Calculated properties

Compound & Space group & experiment & Theory & Average volume per atom [Å³/atom] \\
\hline
ZnP2 & P21/c & ZnP2 (P41212): volume 19.99 Å³/atom (diffraction) & r²SCAN & 19.5 \\
AlGeTe & P6$_{3}$mc & - & vdW-DF3-opt2 & 28.2 \\
ScHf6Sn2N6 & R-3m & - & r²SCAN & 13.9 \\
AlCLa$_{2}$Th & P4/mmm & - & r²SCAN & 27.4 \\
Au$_{2}$Hf$_{2}$Ta$_{5}$Ti & Pmma & - & PBEsol & 18.0 \\
GeMgO$_{8}$V$_{2}$ & C2/m & - & HSE06 & 11.7 \\
GeSb$_{4}$Te$_{4}$ & P$\bar{3}$m1 & - & r²SCAN+D4 & 31.1 \\
Be$_{7}$C$_{4}$N$_{14}$Si$_{11}$ & Pmc2$_{1}$ & - & HSE06 & 8.8 \\
KNa$_{7}$ & Fm$\bar{3}$m & - & r²SCAN & 41.8 \\
AuB$_{6}$N$_{4}$ & P$\bar{3}$ & - & r²SCAN & 10.1 \\
B$_{4}$Fe$_{4}$Ga & Immm & - & r²SCAN & 8.7 \\
KN$_{8}$Sr$_{3}$ & P4/nmm & - & r²SCAN+rVV10 & 15.6 \\
alpha-AlCuCl$_{4}$ & - & AlCuCl4 (Pna21): volume 25.06 Å³/atom (293 K, diffraction) & HSE06 & 26.7 \\
CoSb$_{2}$Sc$_{3}$ & Pnma & - & r²SCAN & 21.3 \\
Ca2GaAl3O8 & Pm & - & r²SCAN & 10.6 \\
Al$_{2}$CoGa$_{2}$Ir$_{3}$ & Pn$\bar{3}$m & - & r²SCAN & 13.2 \\
IrOs & P4/mmm & - & r²SCAN & 14.1 \\
C$_{2}$Tc$_{3}$ & Cmcm & - & r²SCAN & 10.8 \\
CsNb$_{3}$O$_{8}$ & Pmmn & - & HSE06 & 16.8 \\
BaNi5Ga3 & Cmme & - & r²SCAN & 16.0 \\
Cr$_{5}$ScTe$_{9}$ & P$\bar{3}$ & - & r²SCAN+rVV10 & 26.2 \\
Sb2Po3 & C2/m & - & r²SCAN+D4 & 35.3 \\
BCl$_{14}$CsZr$_{6}$ & Cmce & - & r²SCAN+rVV10 & 23.8 \\
S$_{3}$Tb$_{2}$ & Pnma & - & r²SCAN & 21.8 \\
La4IrCd6Sn6 & Im-3m & - & r²SCAN & 25.2 \\
MgO$_{5}$Si$_{2}$ & P2/c & - & r²SCAN & 11.9 \\
C$_{2}$SiTh & Pbca & - & r²SCAN & 14.1 \\
GdO$_{4}$U & I4$_{1}$/amd & - & r²SCAN & 12.9 \\
Ag$_{6}$Pd$_{5}$Sb & P4/mmm & - & r²SCAN & 16.5 \\
Hf2GeSeS4 & P21/m & - & r²SCAN & 24.2 \\
BN & P$\bar{3}$c1 & BN (F-43m): volume 5.91 Å³/atom (diffraction) & r²SCAN+D4 & 9.1 \\
BaLa2O4 & Fd-3m & - & r²SCAN+rVV10 & 20.4 \\